DFT results

* Cd3Zn3S2Se4 [Pm], +0.8% biaxial strain in the (001) plane: r2SCAN hole mass (harmonic mean over directions) 0.340 m_e, energy relative to the unstrained cell 0.894 meV/atom, mean in-plane stress, positive in tension 0.849 GPa
* HfTaW2Si4C8 [Cm]: MGGAC density of states within about 0.4 eV of the Fermi level 0.303 states/eV per atom
* BaGe2Te3 [P-3m1]: HSE06 calculated smallest direct gap 1.417 eV, hole mass (harmonic mean over directions) 2.036 m_e
* Sr2MnNbO6 [Fm-3m], started as Fm-3m: AM05 net magnetic moment 0.4 μB per atom
* InSbTe2 [C2/m]: MS-PBEl volume 38 Å³ per atom
* YSc2As3 [I4/mmm]: vdW-DF-cx calculated band gap 0.0 eV
* Sn2Zr2S7Se [P3m1]: mTASK mean electron effective mass 0.69 electron masses
* C6Br6 [P21/c]: optB88-vdW mean electron effective mass 0.64 electron masses
* BeCd3Te4 [I-42m], +3.38% [100]/[001] shear strain: r2SCAN calculated band gap 1.6 eV
* TaCo2Al [Fm-3m]: TM formation energy -0.5 eV per atom
* Fe3CoPtNi7 [Pmmm]: r2SCAN density of states within about 0.4 eV of the Fermi level 0.564 states/eV per atom, spin polarisation near the Fermi level -50.45 %, largest spin moment on one atom 3.140 μB
* In3PAs2 [Pm], Pm order with 44% unlike pairs: HSE06 calculated band gap 0.6 eV [measured: In3PAs2 (alloy, F-43m): band gap = 0.7 eV (0 K, transmission edge and photoluminescence)]
* BaMn2F6 [P-31m]: SCAN (remark: doubtful: it includes the strain energy of another functional's geometry) formation energy -3.3 eV per atom
* TiCrPd4 [C2/m]: AM05 (remark: not the ground state) net magnetic moment 0.4 μB per atom
* TaTiAl10 [R-3], (11-20) biaxial strain, ε = -0.5%: r2SCAN calculated band gap 0.0 eV
* CoCuAl6 [P-6m2]: PET-OMat-S (machine-learned potential) (remark: without LO-TO splitting) highest zone-center phonon frequency 370 cm⁻¹
* LaAu2GaO4 [C2/m], in the LaAu2AlO4 lattice: GW (G0W0@r2SCAN) calculated smallest direct gap 2.269 eV
* Cr3Si-type Mo3Pt, at a pressure of 5 GPa: HSE06 density of states within about 0.2 eV of the Fermi level 0.536 states/eV per atom
* Li2FeGeSe4 [Pmn21]: HSE06 net magnetic moment 0.5 μB per atom
* ZnAl2O4 (zinc aluminate) [Cmcm]: PBEsol volume 9 Å³ per atom [measured: ZnAl2O4 (Fd-3m): volume = 9.46 Å³/atom (diffraction)]
* Nb3Au2 [I4/mmm], +1% biaxial strain parallel to (001), zero out-of-plane strain: TM density of states within about 0.2 eV of the Fermi level 0.682 states/eV per atom
* Cr4Al11 [P-1], at a pressure of 4 GPa: PBEsol (remark: doubtful: the cells may differ in a second way, such as a distortion that only some of them made, so their differences needn't come from the stated change) volume 14 Å³ per atom
* La2Li3AlGe4 [P-4m2]: PBEsol formation energy -0.6 eV per atom
* elpasolite Cs2NaYbCl6, (001) biaxial strain, ε = +1.2%: rSCAN mean electron effective mass 1.34 electron masses